| Crystal | Symmetry | Case | Theory | Remark | Result | experiment |
|---|---|---|---|---|---|---|
| half-Heusler TiPtGe | - | at 10 GPa | r²SCAN | - | lattice constant a 5.846 Å; density 10.49 g/cm³; mean NN distance 2.531 Å; smallest first-neighbour distance of platinum 2.531 Å; maximum distance from Pt to its first-shell neighbors 2.531 Å; relative volume variation -5.129 % | TiPtGe (F-43m) at ambient pressure: a = 5.935 Å (powder, diffraction) |
| rhombohedral NaReCl₆ | R3̄ | - | r²SCAN | doubtful: two programs disagree under PBEsol | lattice constant a 10.44 Å | - |
| hcp iron | P6₃/mmc | +1.5% biaxial strain in the (11-20) plane | r²SCAN | - | lattice constant a 2.456 Å; c 3.902 Å; density 9.204 g/cm³; mean NN distance 2.406 Å; smallest first-neighbour distance of iron 2.406 Å; maximum distance from Fe to its first-shell neighbors 2.456 Å | unstrained Fe (cubic): density 7874 kg/m³ (298 K) |
| cubic Sn₆SiO₈ | F4̄3m | - | r²SCAN | - | lattice constant a 10.36 Å; density 5.189 g/cm³; mean NN distance 1.938 Å; avg. distance from Sn to its 2 NNs 2.081 Å | - |
| Ti2VAlN2 | Imm2 | - | r²SCAN | - | lattice constant a 3.984 Å; lattice constant b 4.175 Å; c 8.459 Å; density 4.760 g/cm³; mean NN distance 2.004 Å | - |
| δ-AuSn | P6₃/mmc | -0.5% uniaxial strain along [0001] | r²SCAN | - | lattice constant a 4.365 Å; c 5.553 Å; density 11.44 g/cm³; mean NN distance 2.827 Å; smallest first-neighbour distance of gold 2.777 Å; maximum distance from Au to its first-shell neighbors 2.877 Å | unstrained AuSn (P63/mmc): density 11.833 g/cm³ (287.8 K, specific gravity of alloy at this composition); unstrained AuSn (hP4, P63/mmc): a = 4.322, c = 5.523 Å |
| trigonal Ba₃Sc₂ZrO₉ | P3̄m1 | +4.5% biaxial strain in the (11-20) plane | r²SCAN | - | lattice constant a 6.073 Å; c 7.592 Å; density 5.264 g/cm³; mean NN distance 2.268 Å; smallest first-neighbour distance of scandium 2.110 Å; maximum distance from Sc to its first-shell neighbors 2.231 Å | - |
| orthorhombic ordered Ba₂Si₀.₅Ge₀.₅O₄ | Pmn2₁ | at 8 GPa | HSE06 | - | lattice constant a 5.679 Å; lattice constant b 7.399 Å; c 10.04 Å; density 6.124 g/cm³; mean NN distance 1.938 Å; smallest first-neighbour distance of germanium 1.729 Å | - |
| trigonal ordered Sn₀.₅Ge₀.₅ | P3̄m1 | at 2 GPa | r²SCAN | - | lattice constant a 4.253 Å; c 7.144 Å; density 5.678 g/cm³; mean NN distance 2.592 Å; smallest first-neighbour distance of tin 2.628 Å; maximum distance from Sn to its first-shell neighbors 2.723 Å | - |
| tetragonal RbTl₂NbSe₄ | I4̄2m | at 1 GPa | HSE06 | - | lattice constant a 7.868 Å; c 8.261 Å; density 5.865 g/cm³; mean NN distance 2.723 Å; smallest first-neighbour distance of rubidium 3.454 Å; maximum distance from Rb to its first-shell neighbors 4.130 Å | - |
| N | P63/mmc | - | HSE06+D3 | doubtful: two programs disagree under rVV10 | lattice constant a 3.669 Å; c 7.427 Å; smallest first-neighbour distance of nitrogen 1.102 Å; maximum distance from N to its first-shell neighbors 1.102 Å | a = 4.039 Å (hex) |
| SrIn4 | I4/mmm | - | r²SCAN | - | lattice constant a 4.914 Å; c 12.10 Å; density 6.215 g/cm³; mean NN distance 3.041 Å | - |
| tetragonal Ba₂TaSnO₆ | P4/mmm | +0.75% uniaxial strain along [110] | r²SCAN | - | lattice constant a 4.163 Å; c 8.404 Å; density 7.644 g/cm³; mean NN distance 2.214 Å; smallest first-neighbour distance of tin 2.081 Å; maximum distance from Sn to its first-shell neighbors 2.247 Å | - |
| orthorhombic Be₂PN₃ | Cmc2₁ | at 10 GPa | r²SCAN | - | lattice constant a 8.313 Å; lattice constant b 4.806 Å; c 4.507 Å; density 3.357 g/cm³; mean NN distance 1.643 Å; smallest first-neighbour distance of phosphorus 1.595 Å | Be2PN3 (Cmc21): a = 8.461, b = 4.878, c = 4.569 Å (powder X-ray diffraction, on the paper's own axes) |
| hexagonal Be₅Hf | P6/mmm | - | r²SCAN | - | lattice constant a 4.518 Å; c 3.436 Å; density 6.111 g/cm³; mean NN distance 2.232 Å | a = 4.519, c = 3.465 Å (D2d), density 6.006 g/cm³ (X-ray density) |
| monoclinic HfSe₃ (hafnium triselenide) | P2₁/m | -1% biaxial strain in the (001) plane | r²SCAN+D3(BJ) | - | lattice constant a 5.344 Å; lattice constant b 3.687 Å; c 9.502 Å; density 7.431 g/cm³; mean NN distance 2.529 Å; smallest first-neighbour distance of hafnium 2.703 Å | HfSe3 (P21/m): a = 5.379 Å (295 K, powder X-ray diffraction, on the paper's own axes) |
| trigonal ordered GaP₀.₅As₀.₂₅Sb₀.₂₅ | P3m1 | - | r²SCAN | - | lattice constant a 3.999 Å; c 13.23 Å; density 4.872 g/cm³; mean NN distance 2.415 Å; smallest first-neighbour distance of phosphorus 2.358 Å; maximum distance from P to its first-shell neighbors 2.424 Å | - |
| tetragonal Ir₂AuZn₃ | P4/mmm | - | r²SCAN | - | lattice constant a 3.092 Å; c 8.888 Å; density 15.19 g/cm³; mean NN distance 2.607 Å; avg. distance from Au to its 14 NNs 2.867 Å | - |
| half-Heusler HfPdSn | F4̄3m | at 1 GPa | r²SCAN | - | lattice constant a 6.303 Å; density 10.71 g/cm³; mean NN distance 2.729 Å; smallest first-neighbour distance of palladium 2.729 Å; maximum distance from Pd to its first-shell neighbors 2.729 Å; relative volume variation -0.715 % | HfPdSn (F-43m) at ambient pressure: a = 6.299 Å (diffraction) |
| orthorhombic Nb₆VAl | Cmmm | - | r²SCAN | - | lattice constant a 6.627 Å; lattice constant b 9.143 Å; c 4.532 Å; density 7.685 g/cm³; mean NN distance 2.780 Å | - |
| orthorhombic Ag₂In | Cmcm | - | r²SCAN | - | lattice constant a 8.977 Å; lattice constant b 5.207 Å; c 4.861 Å; density 9.663 g/cm³; mean NN distance 2.938 Å; avg. distance from In to its 12 NNs 3.007 Å | - |
| Ba2Bi2O2S3 | C2/m | - | r²SCAN | - | lattice constant a 13.70 Å; lattice constant b 4.080 Å; c 9.836 Å; density 6.062 g/cm³; mean NN distance 2.441 Å; conventional-cell β 125.1 degrees | - |
| Ca2NBr | R-3m | - | PBEsol | - | lattice constant a 3.668 Å; c 20.46 Å; density 3.636 g/cm³; mean NN distance 2.593 Å; avg. distance from Ca to its 3 NNs 2.440 Å | a = 3.717, c = 21.558 Å |
| orthorhombic ScAlTa₂O₈ | Imm2 | - | HSE06 | - | lattice constant a 6.584 Å; lattice constant b 6.618 Å; c 6.101 Å; density 7.020 g/cm³; mean NN distance 1.949 Å | - |